Simulation summary

Formula, Space group, System, lab value, Theory, Remark, Result
triclinic Cd₃Hg₅O₈, P1, at 8 GPa, -, HSE12s, -, theoretical electronic band gap 1.64 eV
cubic NaRa₂ReO₆, Fm3̄m, -, -, r2SCAN, doubtful, reciprocal of the direction-averaged inverse hole effective mass 3.834 m0
tetragonal niobium digermanide (NbGe₂), I4/mmm, -1.5% biaxial strain parallel to (001), "unstrained NbGe2 (CrSi2 type, P6222): density = 8.295 g/cm³ (X-ray density)", r2SCAN, -, lattice parameter a 3.336 Å; cell length c 8.564 Å; D_calc 8.299 g cm⁻³; average nearest-neighbor distance 2.748 Å; shortest bond length from Ge to its first coordination sphere 2.748 Å; maximum first-shell Ge–neighbour separation r_max 2.873 Å
monoclinic Zn₈SeS₃Te₄, C2, -, -, HSE06, doubtful: it includes the strain energy of another functional's geometry, ΔHf -0.73 eV per atom
monoclinic KAgHgS₂, C2/m, -, -, HSE06, -, shortest bond length from Hg to its first coordination sphere 2.433 Å; maximum first-shell Hg–neighbour separation r_max 2.547 Å
Re3Pt, Pm-3m, -, -, LDA, -, atomic volume 14.4 Å³ per atom
orthorhombic Hg₂ZnSSe₂, Cmc2₁, -, -, PET-MAD-S 1.6 (machine-learned potential), -, atomic volume 25.9 Å³ per atom
rhombohedral cadmium monosulfide (CdS), R3m, -, "CdS (greenockite, P63mc): bulk modulus = 62.7 GPa (single crystal, 298 K, adiabatic)", PBEsol, -, compression modulus 61 GPa
triclinic HfTiTe₄, P1̄, -, -, r2SCAN+D3(BJ), -, D_calc 7.044 g cm⁻³; average nearest-neighbor distance 2.802 Å; lattice parameter a 9.463 Å; b 9.467 Å; cell length c 10.22 Å
trigonal W₅AlN₆, P3m1, -, -, r2SCAN, -, compression modulus 297 GPa
Al2NP, Pmma, -, -, r2SCAN+D3(BJ), -, average nearest-neighbor distance 1.963 Å; b 3.521 Å; cell length c 6.493 Å; mean first-shell distance ⟨R⟩ for the Al site 1.908 Å
orthorhombic CsCoS₂, Immm, "(100)-plane biaxial strain: -2.25%, cell clamped out of plane", -, PBEsol+DMFT, -, largest long-lived d-shell local moment in the paramagnetic state 0.639 Bohr magnetons; largest unscreened (instantaneous) d-shell local moment 1.651 Bohr magnetons; quasiparticle mass renormalisation 1.608
trigonal cesium hexafluororhenate(IV) (Cs₂ReF₆), P3̄m1, -0.75% biaxial strain parallel to (0001), -, CHGNet 0.3.0 (machine-learned potential), -, strain-induced change in total energy 0.212 meV per atom; direction-averaged in-plane stress σip (positive for tension) -0.229 GPa
tetragonal Nb₂Fe₃Al, P4/mmm, -, -, PET-OMat-S (machine-learned potential), -, ΔHf -0.18 eV per atom
monoclinic CrAg₅, C2/m, -, -, r2SCAN, -, density of states within about 0.4 eV of the Fermi energy 0.316 states/eV per atom; largest local magnetic moment (spin contribution) 4.075 Bohr magnetons
C6H8B2O4, P-1, -, "volume = 9.30 Å³/atom (293 K, diffraction)", SevenNet-l3i5+D3(BJ) (machine-learned potential), -, atomic volume 8.3 Å³ per atom
trigonal In₃GaN₃Sb, P3m1, uniaxially strained by +0.5% along [0001], -, N12, -, density of states within about 0.2 eV of the Fermi energy 0.208 states/eV per atom
orthorhombic CaAu₅Si₂, Immm, uniaxially strained by +1% along [010], -, HSE06, -, density of states within about 0.2 eV of the Fermi energy 0.260 states/eV per atom
cubic ScPtCuZn, F4̄3m, -, -, r2SCAN, -, density of states within about 0.2 eV of the Fermi energy 0.471 states/eV per atom; average Fermi velocity 6.755 10⁵ m/s
orthorhombic TaTiCo₆, Pmm2, +2% biaxial strain parallel to (001), -, r2SCAN, doubtful, density of states within about 0.2 eV of the Fermi energy 0.792 states/eV per atom; spin polarisation near the Fermi level -50.40 %; largest local magnetic moment (spin contribution) 1.635 Bohr magnetons; strain-induced change in total energy 10.09 meV per atom; direction-averaged in-plane stress σip (positive for tension) 6.543 GPa
MnFeNi4Ga2, P4/mmm, -, -, HISS, -, net spin moment 1.15 μ_B/atom
tetragonal Mn(dca)2 (MnC₄N₆), P4₂/mnm, -, "MnC4N6 (Pnnm): ordered moment = 4.61 μB (for Mn, neutron powder diffraction)", DD-RSH-CAM, not the ground state, largest local magnetic moment (spin contribution) 4.654 Bohr magnetons
tetragonal GdNi₂P₂, I4/mmm, uniaxially strained by -0.8% along [100], -, EV93, -, density of states within about 0.2 eV of the Fermi energy 0.328 states/eV per atom; spin polarisation near the Fermi level 0.40 %; largest local magnetic moment (spin contribution) 6.743 Bohr magnetons
trigonal LaBiO₃, P3̄m1, with the lattice vectors of YBiO₃, -, r2SCAN, doubtful, average electron effective mass 0.82 m0